Simulation summary

compound & symmetry & system & theory & remark & result & experiment \\
\hline
Ga₂Al₂PBi₃ & P3m1 & - & PET-MAD-S 1.6 (machine-learned potential) & - & mean atomic volume 28.9 A^3/atom & - \\
VNbCN & P4/nmm & - & GGA-PBEsol & - & density of states within about 0.2 eV of the Fermi energy 0.549 states/eV per atom; arithmetic mean of the Voigt and Reuss shear moduli 184.9 GPa; E_Hill 462.1 GPa; elastic stiffness constant C11 583.7 GPa; elastic stiffness constant C12 276.9 GPa; elastic stiffness constant C13 119.2 GPa & - \\
AlB3AsSb3 & Pmm2 & - & HISS+SOC & - & mean atomic volume 19.0 A^3/atom & - \\
SrAg2Se2 & P-3m1 & - & PET-MAD-S 1.6 (machine-learned potential) & - & enthalpy of formation -1.04 eV atom⁻¹ & - \\
ScRbO₂ & P4/nmm & at 3 gigapascals & HSE06 & - & calculated band gap 5.34 eV & - \\
Cd4SSeTe2 & Amm2 & - & Stillinger-Weber (force field) & - & mean atomic volume 29.9 A^3/atom & - \\
Hg₃K₆O & C2/m & at 1 gigapascals & optPBE-vdW & - & mean atomic volume 35.1 A^3/atom & - \\
CdPdScBa & R3m & - & GGA-PBEsol & - & density of states within about 0.2 eV of the Fermi energy 0.971 states/eV per atom; ⟨v_F⟩ 2.713 10⁵ m/s; arithmetic mean of the Voigt and Reuss shear moduli 16.88 GPa; E_Hill 44.14 GPa; elastic stiffness constant C11 82.23 GPa; elastic stiffness constant C12 38.44 GPa & - \\
ZnCoZrSc & P4mm & +3% shear deformation between [001] and [100] & mBEEF & - & magnetic moment 0.19 Bohr magnetons per atom & - \\
CNH₆F & R3m & under biaxial strain of +1.5% in the (0001) plane, other dimensions fixed & r2SCAN+D3(BJ) & - & softest optical mode frequency at q = 0 (negative if unstable) 123.7 cm^-1 & - \\
PtTa & P4/mmm & - & SCAN & doubtful: it includes the strain energy of another functional's geometry & enthalpy of formation -0.84 eV atom⁻¹ & - \\
Ca₃BaO₄ & P4/mmm & - & CAM-B3LYP+SOC & - & bulk modulus B_0 96 GPa & - \\
Ga₂Ni₃Mn & P3̄m1 & -1.5% (0001) biaxial strain & HSEsol & - & mean atomic volume 11.7 A^3/atom & - \\
RhTaNb₂ & P4/mmm & - & GGA-PBEsol & - & density of states within about 0.2 eV of the Fermi energy 0.907 states/eV per atom; ⟨v_F⟩ 3.702 10⁵ m/s; arithmetic mean of the Voigt and Reuss shear moduli 50.96 GPa; E_Hill 141.8 GPa; elastic stiffness constant C11 265.3 GPa; elastic stiffness constant C12 231.2 GPa & - \\
Be2Cd2STe3 & Pmm2 & - & PET-MAD-S 1.6 (machine-learned potential) & - & bulk modulus B_0 51 GPa & - \\
Ga₅PAs₂Sb₂ & R3m & - & PET-MAD-S 1.6 (machine-learned potential) & - & arithmetic mean of the Voigt and Reuss shear moduli 36.84 GPa; E_Hill 91.59 GPa; elastic stiffness constant C11 111.9 GPa; elastic stiffness constant C12 34.15 GPa; elastic stiffness constant C13 28.81 GPa; elastic stiffness constant C33 127.5 GPa & - \\
LuRb₃Cl₆ & R3̄ & - & HSE06 & - & calculated band gap 6.43 eV & - \\
Tl₃Pd₂ & P3̄m1 & - & r²SCAN & - & D_calc 12.34 g/cm³; ⟨d_NN⟩ 2.820 angstrom; lattice parameter a 4.766 angstrom; unit cell dimension c 5.651 angstrom; mean first-shell distance at the Tl site 3.078 angstrom & - \\
Mo₄W₃Ta & Pmmm & -0.75% (100) biaxial strain & GGA-PBEsol & without LO-TO splitting & ω_max(Γ) 276 cm^-1 & - \\
SnSc₂O₅ & Cmc2₁ & - & HSE12 & without LO-TO splitting & ω_max(Γ) 734 cm^-1 & - \\
ZnRu₂Y₃ & P4/mmm & - & LDA & - & density of states within about 0.2 eV of the Fermi energy 0.674 states/eV per atom & - \\
Au₂MgGeO₄ & I4̄ & cell parameters taken from MgAg₂GeO₄ & r²SCAN & - & density of states within about 0.2 eV of the Fermi energy 0.364 states/eV per atom & - \\
AlAgCsFrCl₆ & F4̄3m & - & r²SCAN & - & enthalpy of formation -1.80 eV atom⁻¹ & - \\
Rb₃CsH₄Se₄ & P1 & -1% strain applied along the [100] axis & r²SCAN & - & static relative permittivity 5.8 & - \\
Ti₄CN₃ & Cmmm & - & r²SCAN & - & density of states within about 0.2 eV of the Fermi energy 0.357 states/eV per atom; arithmetic mean of the Voigt and Reuss shear moduli 205.0 GPa; E_Hill 496.6 GPa; VRH Poisson's ratio 0.211; aggregate compressional wave velocity V_P 10.31 km/s; polycrystalline transverse sound velocity 6.239 km/s & - \\
LaPdZnGe2 & I-4m2 & - & OFR2 & - & enthalpy of formation -0.75 eV atom⁻¹ & - \\
TaHf₃Se₆Te₂ & P2/m & - & MS-B86bl & - & density of states within about 0.4 eV of the Fermi energy 0.291 states/eV per atom & - \\
MgBaH₂O₂At₂ & Cm & - & LDA & - & average electron effective mass 0.23 m_e & - \\
NiTaSi & C2/m & - & r2SCAN+rVV10 & - & enthalpy of formation -0.63 eV atom⁻¹ & - \\
antiperovskite Sc3InC & Pm-3m & - & GGA-PBEsol & - & lattice parameter a 4.501 angstrom; D_calc 4.766 g/cm³; ⟨d_NN⟩ 2.437 angstrom; average distance from C to its 6 nearest neighbors 2.251 angstrom & a = 4.54 Å (powder) \\
CdZnHgSe₃ & Cc & -1% strain applied along the [010] axis & TPSSh & - & calculated minimum direct band gap 0.969 eV & - \\
Pt₂TiGe₃ & Pm & cell parameters taken from HfPt₂Ge₃ & r2SCAN+SOC & - & density of states within about 0.2 eV of the Fermi energy 0.666 states/eV per atom & - \\